Computed values

orthorhombic O (Fmmm, No. 69) was studied in r2SCAN+rVV10, where its theoretical band gap equals 2.50 eV.
Within r2SCAN, monoclinic Ir$_3$Rh$_5$Co$_2$ (C2/m, No. 12) is found to have a magnitude of the Co spin magnetic moment with spin-orbit coupling of 2.09 μB.
UMn2 (Fd-3m) was studied in r2SCAN, where its mean atomic volume equals 16.3 A^3/atom. In experiments on it, the volume is 15.28 Å³/atom (diffraction).
Within r2SCAN, tetragonal Cu$_2$YF$_8$ (I422, No. 97) is found to have a CIELAB lightness of 33, a CIELAB red-green coordinate a* of -4, a b* coordinate in CIELAB colour space of 1 and a C* of 4.
monoclinic BeHgS$_2$ (Cm, No. 8) was studied in HSE06, where its theoretical band gap equals 2.07 eV.
rhombohedral SnRh$_2$RuSc$_4$ (R$\bar{3}$m, No. 166) was studied in r2SCAN, where its volume-normalised absorption cross-section of a small spherical particle in water over 400–700 nm equals 17 μm²/μm³ and its volume-normalised absorption cross-section of a small spherical particle in water over 700–1350 nm equals 7.4 μm²/μm³.
Within r2SCAN+SOC, monoclinic PaPbRbO$_5$ (C2/c, No. 15) is found to have an energy separation of the spin-split valence bands of 0.00 meV, a linear-in-k valence-band spin-splitting parameter of 0.00 eV Å, a conduction-band spin splitting of 0.00 meV and a linear spin-splitting coefficient of the conduction band of 0.00 eV Å.
Within r2SCAN, ScPt2Zn4 (P42/mnm) is found to have a DOS at E$_F$ with SOC of 0.38 per eV per atom and a cohesive energy including spin-orbit coupling of 3.49 eV atom⁻¹.